Calculations on Au₂In₂SnSb (P4̄m2) with MACE-MPA-0 (machine-learned potential) yield a modulus of rigidity (Hill average) of 8.56 GPa, a Young's modulus (Voigt–Reuss–Hill average) of 24.52 GPa, a c11 of 74.18 GPa, a c12 of 57.27 GPa, a c13 of 47.98 GPa and a c33 of 86.74 GPa.

With r²SCAN, we obtain for Lu₄RuAuAg₂ (R3̄m) a density of electronic states g(E) within roughly 0.2 eV on either side of the Fermi level of 0.500 states/eV per atom.

With PET-OMat-S (machine-learned potential), we obtain for Ti₃C₂Ta (P6₃/mmc) an average volume per atom of 13.0 A^3/atom.

Calculations on WNbMo₂ (Fm3̄m) with r²SCAN (remark: doubtful) yield a total DOS at the Fermi energy of 0.451 states/eV per atom and a Fermi velocity averaged over the Fermi surface of 7.364 10⁵ m/s.

Calculations on a two-dimensional (2D) nanosheet of tungsten telluride (uniaxial strain of +3% parallel to the shortest primitive vector, no Poisson relaxation) with SCAN yield an ionisation energy of 4.89 eV.

Calculations on Sb4SeTe5 (Cm) with PET-MAD-S 1.6+D3(BJ) (machine-learned potential) (remark: without LO-TO splitting) yield a highest optical phonon frequency at Γ of 206 cm-1.

With LAK, we obtain for a two-dimensional (2D) nanosheet of Cd₂SSe an effective mass of electrons of 0.38 m0.

Calculations on anatase titania (I4₁/amd) (under biaxial strain of -1% in the (110) plane) with RPBE (remark: doubtful) yield a direction-averaged hole mass mh (harmonic mean) of 1.477 m0. In the lab, unstrained TiO2 (anatase, I41/amd) shows a hole mass of 0.8 m_e (298 K).

Calculations on La₂ScAlO₆ (R3̄) (under biaxial strain of +2% in the (0001) plane) with PBEsol (remark: doubtful) yield an effective mass of electrons of 2.18 m0.

With PBE, we obtain for InGaS₂ (I222) (remark: doubtful: it includes the strain energy of another functional's geometry) a formation enthalpy of -0.43 eV per atom.

Calculations on LiSi2N3 (Cmc21) with revPBE yield an effective mass of electrons of 0.60 m0.

With PBEsol, we obtain for Na₃GaO₃ (C2/m) a computed band-gap energy of 2.37 eV.

With PBEsol, we obtain for CoNiCuAl₃ (Pm) ((010) biaxial strain, ε∥ = -2.25%, ε⊥ = 0) an avg. NN distance rNN of 2.435 angstrom, a minimum first-shell distance around Al of 2.414 angstrom and a longest Al–neighbour distance in the first coordination sphere of 2.981 angstrom.

Calculations on MnFe₃ (P4/mmm) with PBE yield an average volume per atom of 11.2 A^3/atom.

With PET-OMat-S (machine-learned potential), we obtain for HfNbSi₂ (R3̄m) an incompressibility of 130 GPa.

With PBE0@PBE, we obtain for GeSi5N8 (I-4) a computed Eg (direct) of 5.932 eV.

Calculations on Sb₂AlP₂As (P3m1) with PBE (remark: doubtful: the gap is so narrow that the bands may be inverted) yield a direction-averaged hole mass mh (harmonic mean) of 0.498 m0.

Calculations on Ba₂NbTiO₆ (P4/mmm) (under biaxial strain of -1% in the (110) plane) with LDA yield a density of electronic states g(E) within roughly 0.2 eV on either side of the Fermi level of 0.186 states/eV per atom, a strain-induced change in total energy of 3.116 meV atom⁻¹ and a mean biaxial stress (tension positive) of -3.994 GPa.

With PET-OMAD-S (machine-learned potential), we obtain for orthorhombic nickel germanide an average volume per atom of 13.1 A^3/atom. Experimentally, it has a volume of 13.40 Å³/atom (diffraction).

With PET-OMat-S (machine-learned potential), we obtain for Cd2WGeO6 (R3) (remark: without LO-TO splitting) a highest optical phonon frequency at Γ of 779 cm-1.

With PBE, we obtain for Y3CdAlS7 (P63) (remark: doubtful: it includes the strain energy of another functional's geometry) a formation enthalpy of -1.63 eV per atom.

Calculations on iron (I4/mmm) (under biaxial strain of -1.2% in the (110) plane) with PET-OMat-S (machine-learned potential) (remark: doubtful) yield an average volume per atom of 10.2 A^3/atom. Experiment gives unstrained Fe (Im-3m) a volume of 11.73 Å³/atom (diffraction).

Calculations on CuPt-type Ga₂AsSb with LAK (remark: doubtful) yield a density of electronic states g(E) within roughly 0.2 eV on either side of the Fermi level of 0.008 states/eV per atom.

Calculations on Pb₂HfTiO₆ (R3m) with r²SCAN yield a direction-averaged hole mass mh (harmonic mean) of 0.606 m0.

With PBEsol, we obtain for InAlCO (P3m1) (under biaxial strain of +2.4% in the (0001) plane) a strain-induced change in total energy of 10.40 meV atom⁻¹ and a mean biaxial stress (tension positive) of 4.930 GPa.

Calculations on WC-type molybdenum phosphide (under uniaxial strain of -1% in the [112̄0] direction) with PBE yield an average volume per atom of 14.6 A^3/atom. When unstrained MoP (P-6m2) is measured, the volume is 14.35 Å³/atom (diffraction).

With PET-OMat-S (machine-learned potential), we obtain for ZrPt₂NiSi₄ (Pm) (under uniaxial strain of +2.4% in the [001] direction) a strain-induced change in total energy of 2.378 meV atom⁻¹ and a tension-positive uniaxial stress of 1.927 GPa.

With r2SCAN+D3(BJ), we obtain for PtMoSe2Te2 (P3m1) a crystallographic density Dx of 8.375 g cm⁻³, an avg. NN distance rNN of 2.604 angstrom, an a of 3.510 angstrom, a lattice parameter c of 13.09 angstrom and a mean distance between the platinum site and the 6 closest atoms of 2.618 angstrom.

With PET-OMat-S (machine-learned potential), we obtain for KCu₂NbSe₄ (Ama2) an average volume per atom of 26.8 A^3/atom. Experiment gives KCu2NbSe4 (Ama2) a volume of 25.42 Å³/atom (diffraction).

Calculations on Ca4HfN4 (P-1) (-2% biaxial strain in the (100) plane) with r²SCAN (remark: doubtful) yield a direction-averaged hole mass mh (harmonic mean) of 1.904 m0.

Calculations on hexagonal tungsten carbide (P6̄m2) (at 4 GPa) with PBE yield an average volume per atom of 10.4 A^3/atom. Measurements on WC (P-6m2) at ambient pressure find a volume of 10.32 Å³/atom (diffraction).

With PBEsol, we obtain for PdCd₃ (Pm3̄m) (under uniaxial strain of -1.5% in the [001] direction) an average volume per atom of 18.0 A^3/atom.